Q: What does DFT (r2SCAN) give for ordered Ge₀.₇₅Si₀.₂₅ (No. 115)?
A: The volume is 22 Å³ per atom.

Q: What does hybrid DFT (HSE06) give for In₂SiTe₄ (No. 82)?
A: The valence band complexity factor Nv*K* from HSE06 is 3.1, the HSE06 hole effective mass along the lightest direction is 0.72 m_e, the HSE06-calculated hole mass mh along the highest-mass direction is 1.74 m_e, the smallest HSE06 direct gap between the top two valence bands near the band edge is 1.63 eV, the assured HSE06 complexity factor for holes is 3.1 and the assured hole density-of-states effective mass (HSE06) is 1.91 m_e.

Task: estimate the DFT (r2SCAN) result for Hf3TaRu4 (Im-3m).
Answer: shear modulus 100 GPa and Young's modulus (Y) 260 GPa

In experiments on Sr3Al2O6 (Pa-3), the band gap is 6.3 eV.
Task: estimate the G0W0 with spin-orbit coupling result for Sr₃Al₂O₆ (No. 146).
Answer: calculated Eg 6.1 eV

As measured, BaB2Se6 (Cmce) has a volume of 24.85 Å³/atom (diffraction).
Q: What does DFT (r2SCAN) give for BaB2Se6 (C2/m)?
A: The volume is 26 Å³ per atom.

Q: What does DFT (r2SCAN) give for Sc₃PdSi₃ (No. 62)?
A: The volume is 17 Å³ per atom.

Task: estimate the DFT (r2SCAN) result for Rb₂ThSi₃O₉ (No. 176).
Answer: shear modulus 30 GPa and Young's modulus (Y) 77 GPa

Task: estimate the r²SCAN+rVV10 result for CsPbIBr₂ (No. 62).
Answer: bulk modulus K 17 GPa